- hexagonal BN, +1.2% uniaxial strain parallel to [1-100]: rev-vdW-DF2 volume per atom 9 A^3/atom; vs experimental value: unstrained BN (P63/mmc): volume = 9.04 Å³/atom (diffraction)
- Co2Ru4WMo (space group P-6m2), (0001) in-plane biaxial strain of +2%, no out-of-plane cell relaxation: revPBE net magnetic moment μ 0.4 μB per atom
- CoSbO3 (space group P4mm), (001) in-plane biaxial strain of +1.6%, no out-of-plane cell relaxation: rev-vdW-DF2 mean nearest-neighbour distance 1.941 Å, d_min(O–first shell) 1.750 Å, longest O–X distance (X = first-shell neighbor) 2.209 Å
- ZrHfGe2O8 (space group P-4m2): GGA-PBEsol (remark: doubtful) hole effective mass (harmonic mean over directions) 4.471 m_0
- VSiC2 (space group P63mc), under an applied pressure of 5 GPa: PW91 density of electronic states g(E) within roughly 0.2 eV on either side of the Fermi level 0.522 states/eV per atom
- TaZrC2 (space group P4/mmm), under biaxial strain of -0.8% in the (001) plane: GGA-PBEsol density of electronic states g(E) within roughly 0.2 eV on either side of the Fermi level 0.281 states/eV per atom, average electron speed at the Fermi level 7.514 10⁵ m/s, strain energy 3.671 meV per atom, mean biaxial stress (tension positive) -5.863 GPa
- In6Zn3Nb4Si3 (space group Pmm2): GGA-PBEsol ρ_calc 8.009 g cm⁻³, mean nearest-neighbour distance 2.729 Å, lattice constant a 3.858 Å, unit cell dimension b 7.787 Å, lattice parameter c 9.253 Å, In-site bond length averaged over the 12 nearest neighbours 2.944 Å
- Nb2ZrHfO8 (space group Pmm2), (001) in-plane biaxial strain of +1%, no out-of-plane cell relaxation: GGA-PBEsol (remark: doubtful: the average over energy may be far from the value at the Fermi level itself, and can even change the other way) density of electronic states g(E) within roughly 0.4 eV on either side of the Fermi level 0.488 states/eV per atom
- Ge2BiGaS5 (space group P3m1): SCAN (remark: doubtful: it includes the strain energy of another functional's geometry) E_f -0.3 eV/atom
- SiSe2 (space group Ibam), -3.6% uniaxial strain parallel to [001]: PET-OMAD-S+D3(BJ) (machine-learned potential) strain energy 8.841 meV per atom, uniaxial tensile stress (negative in compression) -3.067 GPa
- VTaAl2O8 (space group P2): r2SCAN+rVV10 (remark: doubtful) hole effective mass (harmonic mean over directions) 1.246 m_0
- GaAuSe2 (space group P3m1): r²SCAN density of electronic states g(E) within roughly 0.2 eV on either side of the Fermi level 0.231 states/eV per atom, average electron speed at the Fermi level 3.756 10⁵ m/s
- SiGe (space group P3m1): GFN1-xTB (tight binding) Voigt–Reuss–Hill shear modulus 39.98 GPa, modulus of elasticity (Hill average) 102.5 GPa, C11 137.5 GPa, C12 52.60 GPa, C13 45.39 GPa, C33 144.1 GPa
- 2H-WSe2, -1.2% uniaxial strain parallel to [0001]: GW (G₀W₀@PBE) (remark: doubtful) calculated band gap 1.2 eV; vs experimental value: unstrained WSe2 (2H, P63/mmc): band gap = 1.2 eV
- SnTiSi8C10 (space group R3m): GGA-PBEsol bulk modulus K 203 GPa
- In2SrAs2 (space group P63/mmc), -3.6% uniaxial strain parallel to [11-20]: MACE-MPA-0 (machine-learned potential) strain energy 8.050 meV per atom, uniaxial tensile stress (negative in compression) -2.458 GPa
- AlScN2 (space group P3m1), under an applied pressure of 5 GPa: GGA-PBEsol lattice constant a 3.318 Å, lattice parameter c 4.972 Å, ρ_calc 3.502 g cm⁻³, mean nearest-neighbour distance 1.923 Å, d_min(Sc–first shell) 1.993 Å, longest Sc–X distance (X = first-shell neighbor) 2.127 Å
- ScInO3 (space group P3m1), constrained to the LuScO3 lattice: LDA hole effective mass (harmonic mean over directions) 1.192 m_0
- Pt2FeMn (space group I-4m2): r2SCAN+rVV10 density of electronic states g(E) within roughly 0.2 eV on either side of the Fermi level 0.462 states/eV per atom, average electron speed at the Fermi level 4.657 10⁵ m/s, spin polarisation of the electronic states near the Fermi level 39.25 %, largest local spin magnetic moment μ_spin 3.926 Bohr magnetons
- GaIn5PAs5 (space group Cm): MACE-MPA-0 (machine-learned potential) Voigt–Reuss–Hill shear modulus 24.21 GPa, modulus of elasticity (Hill average) 63.38 GPa, Poisson's ratio from the Hill-averaged bulk and shear moduli 0.309, empirically predicted hardness HV 3.656 GPa, longitudinal acoustic velocity (polycrystalline average) 4.123 km/s, polycrystalline transverse sound velocity 2.168 km/s
- 1T'-TaTe2 (space group C2/m): PBE+D3(BJ) d_min(Ta–any atom) 2.671 Å
- Ga2BP3 (space group Imm2): RPBE hole effective mass (harmonic mean over directions) 0.250 m_0
- Ni3Co4Fe7 (space group P4/mmm), -1.5% uniaxial strain parallel to [001]: CHGNet 0.3.0 (machine-learned potential) strain energy 0.587 meV per atom, uniaxial tensile stress (negative in compression) -1.218 GPa
- Ni3PtGe2Si2 (space group Pm): PET-OMat-S (machine-learned potential) E_f -0.4 eV/atom